Simulation summary

Na2RhP (space group P4/nmm) by r2SCAN → incompressibility 23 GPa
Cs2NaCd3 (space group No. 194), without spin polarization by r2SCAN → density 4.41 g/cm³, density of states at the Fermi level 0.699 per eV per atom
BiHgS2Br (space group No. 12) by DD-r2SCANH with spin-orbit coupling → energy by which the lowest direct gap exceeds the band gap with the DD-r2SCANH functional 0.02 eV
BaSr2Br6 (space group No. 162) by HSE06 → theoretical band gap 5.7 eV
ThP2Se6 (space group No. 84) by r2SCAN+D4 → mean atomic volume 29 Å3/atom
Rb2TiTaTe6 (space group P2/c) by PBEsol → mean atomic volume 32 Å3/atom
CeHfCo4B4 (space group No. 123) by r2SCAN → mean atomic volume 11 Å3/atom
ε-TiH2 (space group I4/mmm), compare: elements by PBEsol → V0 (PBEsol) 6.96 Å3/atom, E_form at the PBEsol level -0.595 eV/atom [experiment: volume = 7.25 Å³/atom (diffraction), formation enthalpy = -144 kJ/mol (the most negative of five values that differ by 15%)]
YCuS2 (space group P212121) by r2SCAN+rVV10 → mean atomic volume 20 Å3/atom [experiment: YCuS2 (Pnma): volume = 21.06 Å³/atom (diffraction)]
Li2SiAs2 (space group I-42d) by r2SCAN → mean atomic volume 20 Å3/atom
tetragonal LaVO4 (space group I41/amd), temperature: 1200 by PET-MAD corrected by r2SCAN, by classical dynamics at 300 K → αL(300 K) from MD with a DFT-corrected MLIP 4.5 ×10⁻⁶ K⁻¹
FeCr2TiO6 (space group No. 146) by r2SCAN → formation energy -2.5 eV/atom